Within HSE06+D3(BJ), C5H12Cl2N4OZn (P-1) (at 1.5 GPa) is found to have a calculated minimum vertical band gap of 5.823 eV. wolframite indium tantalate (P2/c) was studied in HSE06@PBE, where its calculated minimum vertical band gap equals 5.638 eV. AgCuAlInSe4 (I-4) was studied in HSE06, where its calculated minimum vertical band gap equals 1.127 eV and its harmonic average of the effective mass of holes over crystal directions equals 0.338 m0. Experimentally, unstrained SnTe (NaCl type, Fm-3m) has a band gap of 0.18 eV (300 K). Within HSE06, SnTe (Pnma) (+3.6% shear strain between [010] and [001]) is found to have a calculated minimum vertical band gap of 0.959 eV. Within TASK, SiH3F2NOS (P-1) (at 0.5 GPa) is found to have a calculated minimum vertical band gap of 7.900 eV. MgLa2GeO6 (R-3) (-2% biaxial strain in the (0001) plane) was studied in DD-PBE0, where its calculated minimum vertical band gap equals 6.579 eV. MgCdZn4O6 (P3) (-3% biaxial strain in the (0001) plane) was studied in GGA-PBEsol, where its calculated minimum vertical band gap equals 0.777 eV. Experimentally, unstrained ZrO2 (monoclinic, P21/c) has a smallest direct gap of 5.3 eV (electron energy loss spectroscopy). monoclinic zirconia (+2.25% shear strain between [100] and [010]) was studied in HSE06, where its calculated minimum vertical band gap equals 5.342 eV, its total energy per atom referenced to zero strain equals 2.441 meV atom⁻¹ and its shearing stress (τ) equals 2.960 GPa. Within HSE06, SrZrN2 (R-3m) is found to have a calculated minimum vertical band gap of 1.739 eV. As measured, Cs2SnBr4I2 (alloy, Fm-3m) has a band gap of 1.63 eV (film, from diffuse reflectance spectra). Cs2SnBr4I2 (I4/mmm) was studied in HSEsol, where its calculated minimum vertical band gap equals 1.642 eV. BeTl2SiTe4 (Fmm2) was studied in LDA (remark: doubtful: the gap is so narrow that the bands may be crossed or inverted), where its calculated minimum vertical band gap equals 0.211 eV. Within HSEsol, Ag2SiSe3 (P21/c) is found to have a calculated minimum vertical band gap of 1.722 eV. Hf3ZrO8 (Amm2) (+1% biaxial strain in the (001) plane) was studied in evGW0@r2SCAN, where its calculated minimum vertical band gap equals 6.287 eV. Within r2SCAN+D3(BJ), H3Se2 (P1) (at 1 GPa) is found to have a calculated minimum vertical band gap of 2.914 eV. Sr2TeSe (P4/mmm) was studied in HSE06, where its calculated minimum vertical band gap equals 1.532 eV. Measurements on unstrained NaLiZnS2 (alloy, P-3m1) find a band gap of 3.41 eV (UV-Vis transmission). Within HSE06, NaLiZnS2 (P3m1) (on the lattice of NaLiZnSe2) is found to have a calculated minimum vertical band gap of 2.623 eV and a harmonic average of the effective mass of holes over crystal directions of 0.752 m0. Within HSE06+D3, C6H6In2F2O4 (P-1) (at 1 GPa) is found to have a calculated minimum vertical band gap of 4.394 eV. CdPb2ZnO4 (Imm2) (at 5 GPa) was studied in revTPSS, where its calculated minimum vertical band gap equals 1.343 eV. NaCaTlSn (F-43m) was studied in EV93, where its calculated minimum vertical band gap equals 0.437 eV. scandium dioxide (C2/m) (+1.2% biaxial strain in the (001) plane) was studied in TASK, where its calculated minimum vertical band gap equals 4.593 eV. C12H8O4S4 (C2221) (-2.4% biaxial strain in the (001) plane) was studied in TASK, where its calculated minimum vertical band gap equals 2.034 eV. CsCdSb (P63mc) was studied in HSE06, where its calculated minimum vertical band gap equals 0.374 eV. InAl4PSb4 (I-4) (at 1 GPa) was studied in TASK, where its calculated minimum vertical band gap equals 2.322 eV. Within rVV10, Na2HCl (P4/mmm) is found to have a calculated minimum vertical band gap of 3.826 eV.